Q: What does HSE06 with independent particles, at long wavelengths give for rosiaite (PbSb₂O₆) (wavelength: 589)?
A: The HSE06 independent-particle refractive index in the long-wavelength limit is 1.94 and the zero-frequency IPA birefringence from the HSE06 band structure is 0.007.
In experiments on it, the refractive index is 2.092 (at 589 nm, in the basal plane, immersion in Cargille liquids).

Q: What does HSE06, on the structure from r²SCAN+U, of the electrons alone, at long wavelengths give for Mn2Te3O8 (C2/c)?
A: The n_max − n_min is 0.210 and the optical refractive index is 1.936.

Task: estimate the r2SCAN result for NbMnLaCaO₆ (Pc).
Answer: density 5.51 g/cm^3, formation energy ΔE_cp relative to the most competing phases -7 meV/atom and cohesive energy 6.38 eV per atom

Q: What does r2SCAN give for V₂Ti₃Si₃ (P6₃/mcm)?
A: The elastic shear modulus is 109 GPa and the modulus of elasticity is 267 GPa.

Task: estimate the r²SCAN+rVV10 result for a (112̄0) slab of SnAg₃Te₃ (R3̄).
Answer: E_surf 0.41 J/m^2

Q: What does r2SCAN give for TaSb₃O₇ (P1̄)?
A: The ε_∞ (r2SCAN) is 5.32.

Q: What does DD-r²SCANH with spin-orbit coupling give for CdMgSe₂ (I4̄2d)?
A: The calculated energy gap is 3.09 eV.

Q: What does r2SCAN give for HfTl₂Te₃ (P2₁/m)?
A: The density is 7.85 g/cm^3, the formation energy ΔE_cp relative to the most competing phases is -5 meV/atom and the cohesive energy is 3.58 eV per atom.

Task: estimate the Boltzmann equation in r²SCAN result for clinopyroxene ZnCaGe₂O₆ (C2/c).
Answer: off-diagonal fraction κ_OD/κ_L at 300 K (BTE, r2SCAN) 12.93 %, κ_L,max/κ_L,min at 300 K (r2SCAN, BTE) 1.78, lattice thermal conductivity along the least conductive direction at 300 K (BTE, r2SCAN) 3.14 W/(m·K), mean ratio of phonon line width to phonon frequency at 300 K (DFT-BTE, r2SCAN) 2.44 % and avg. lattice thermal conductivity (LTC) at 300 K with the r2SCAN meta-GGA 4.16 W/(m·K)

Task: estimate the a symmetry test for piezoelectricity result for ScAsO3 (Pnma).
Answer: max. k_t² 0.0 %, d_33,max 0.0 pC/N, absolute value of the piezoelectric charge constant d_33 along the c axis 0.0 pC/N, maximum longitudinal piezoelectric constant e_33 0.00 C/m², maximum effective transverse piezoelectric coefficient e31,f 0.00 C/m² and piezoelectric voltage coefficient g_33 along the direction of its maximum 0.0 mV m/N

Q: What does HSE06 give for Hg₄MgTe₅ (I4̄m2)?
A: The Λ_50 at 300 K (phonon BTE, HSE06) is 44.8 nm and the 4ph share of the total scattering rate of heat-carrying phonons at 300 K (HSE06 phonon BTE) is 37.9 %.

Q: What does r²SCAN, intrinsic part, bands filled at 300 K give for HfBiH (P-6m2)?
A: The r²SCAN intrinsic SHC for a spin current polarized along its flow direction is 17 ħ/e S/cm and the intrinsic spin Hall conductivity calculated with r²SCAN is -35 ħ/e S/cm.